First-principles data

In experiments on unstrained CoSi2 (Fm-3m), the volume is 12.87 Å³/atom (diffraction). With PET-MAD-S 1.6 (machine-learned potential), we obtain for fluorite-type cobalt disilicide (-0.8% biaxial strain in the (001) plane) a volume of 12 Å3/atom. With MEAM (force field), we obtain for MnFeCo2 intermetallic in P4/mmm a volume of 11 Å3/atom. With DFT-PBE, we obtain for lanthanum aluminum iron oxide (La4Al3FeO12) in Im-3m (-1.2% biaxial strain in the (001) plane) a volume of 11 Å3/atom. Calculations on cesium nitride (CsN2) in I4/mmm with DFT (LDA) yield a volume of 23 Å3/atom.